Simulation summary

| Compound | Symmetry | Theory | Result | measured |
|---|---|---|---|---|
| NaTlTeSe2 | Cmc21, no. 36 | r2SCAN+rVV10 | net magnetic moment μ 0.00 μB/atom | - |
| VMoN2 | P63/mmc, no. 194 | r2SCAN | V/N 9.2 Å3/atom | - |
| Rb2CO3 | Cmcm | r2SCAN | net magnetic moment μ 0.00 μB/atom | - |
| I | Immm | r2SCAN+D3 | V/N 41.3 Å3/atom | I (Cmce): volume = 41.15 Å³/atom (100 K, diffraction) |
| ScZr2Ge2 | P4/mbm | r2SCAN | largest local moment 0.19 Bohr magnetons; saturation magnetization 0.10 T; spin polarization ratio at the Fermi energy (absolute value) 24 %; energy of the lowest non-ferromagnetic order relative to the ferromagnetic state 8 meV per magnetic atom | - |
| Ca2Zn2SiN4 | C2/m, no. 12 | HSE06 | calculated smallest valence-to-conduction band separation at the same k-point 2.25 eV | - |
| BaBi2O2F4 | I4/mmm, no. 139 | HSEsol | V/N 16.0 Å3/atom | - |
| Rb2HgNiCl6 | P-3m1 | r2SCAN+rVV10 | calculated band gap Eg 2.55 eV | - |